Computed values

When tetragonal Co2CuPd5 (I4/mmm) is calculated with GAM, the calculated band gap is 0.00 eV.
We ran HSE12s on rhombohedral NbS2 (R-3m) (under biaxial strain of +2.4% in the (0001) plane) and found that its calculated band gap is 0.00 eV. In the lab, unstrained NbS2 (P63/mmc) shows a band gap of 0 eV (a metal, no gap).
When rutile F2Mg (P42/mnm) (under biaxial strain of +2% in the (110) plane) is calculated with TM, the calculated band gap is 6.81 eV. Measurements on unstrained F2Mg (P42/mnm) find a band gap of 12.4 eV (reflectance).
When rhombohedral CuLaPdZn (R3m) (-1.5% biaxial strain parallel to (0001), zero out-of-plane strain) is calculated with PBEsol, the calculated band gap is 0.00 eV.
We ran LAK on HfSnSi2O8 (I-4m2) and found that its calculated band gap is 3.85 eV.
We ran r²SCAN-L on triclinic AgAu5HgPd2 (P-1) (ordering with P-1 symmetry, 100% of pairs unlike) and found that its calculated band gap is 0.00 eV.
We ran PBEsol on trigonal IrLaO6Sb (P312) and found that its calculated band gap is 0.00 eV.
We ran r²SCAN on VAu2 (Cmcm) (-1.5% biaxial strain in the (001) plane, other dimensions held) and found that its calculated band gap is 0.00 eV.
When BaIn4GeSi2 (P4/mmm) is calculated with HSEsol, the calculated band gap is 0.00 eV.
We ran PBEsol+DMFT on Mn8P2Sb5As (Cm) and found that its calculated band gap is 0.00 eV.
When scheelite-type AsGdO4 is calculated with r²SCAN, the calculated band gap is 4.56 eV.
We ran HSE06+D3 on Al4S4TeSe (Cm) and found that its calculated band gap is 1.66 eV.
We ran HSE06 on Mg2ZrSnN4 (P2/m) and found that its calculated band gap is 2.66 eV.
When trigonal ordered NbTe0.25S1.75 (P3m1) (shear strain of +3.38% between the [11-20] and [0001] directions) is calculated with GFN1-xTB (tight binding) (remark: doubtful: it relaxed to a cell whose proportions differ from the given one's by over 8%), the calculated band gap is 0.00 eV.
We ran HSE06 on rhombohedral AlGa4N6P (R3) and found that its calculated band gap is 2.59 eV.
When C2MgN2Se2 (P21/c) is calculated with MN15-L, the calculated band gap is 3.45 eV.
When monoclinic As2Ga5N3 (Cm) is calculated with r²SCAN, the calculated band gap is 0.00 eV.
When monoclinic ordered PbS0.4Se0.4Te0.2 (C2/m) (uniaxially strained by -2.25% along [010]) is calculated with evGW0@r²SCAN, the calculated band gap is 0.67 eV.
We ran r²SCAN on tetragonal FeNi2Ti (I4/mmm) (remark: doubtful) and found that its calculated band gap is 0.00 eV.
When rhombohedral In3S6Sc (R-3) is calculated with HSE06, the calculated band gap is 2.19 eV.
When tetragonal HfMgTe4Tl2 (P4/nbm) is calculated with r²SCAN50, the calculated band gap is 3.57 eV.
We ran HSE06 on tetragonal ordered Hf0.5Ti1.5N (P4mm) (uniaxially strained by +0.75% along [001]) and found that its calculated band gap is 0.00 eV.
We ran HSE06 on monoclinic CuFeO4Sr2 (C2/m) (at a pressure of 4.5 GPa) and found that its calculated band gap is 2.40 eV.
When rhombohedral AlNaS2 (R3m) is calculated with r²SCAN50, the calculated band gap is 5.93 eV.
When orthorhombic C2N2O3 (Pnma) is calculated with PBE0, the calculated band gap is 5.06 eV.
We ran B1WC on monoclinic SSeY (Cm) and found that its calculated band gap is 2.61 eV.
When hexagonal Se2Ti (P63mc) (under biaxial strain of -3% in the (0001) plane) is calculated with HSE06+D3(BJ), the calculated band gap is 0.00 eV. When unstrained Se2Ti (P-3m1) is measured, the band gap is 0.07 eV.
When HgI (I4/mmm) (-3% biaxial strain in the (001) plane) is calculated with HSE06+D3, the calculated band gap is 2.21 eV. Measurements on HgI (I4/mmm) find a band gap of 2.37 eV (at 300 K, by optical absorption, on a single crystal).
We ran HSE06 on orthorhombic Pd3Rh (Pmmn) and found that its calculated band gap is 0.00 eV.
We ran HSE06 on cubic GeO4Sc2 (Fd-3m) (at a pressure of 8 GPa) and found that its calculated band gap is 2.99 eV.
When tetragonal GeI4Na2 (I4/mmm) is calculated with GW (G₀W₀@HSE06), the calculated band gap is 1.55 eV.
When orthorhombic CSnTi2 (Ama2) is calculated with PBEsol+DMFT, the calculated band gap is 0.00 eV.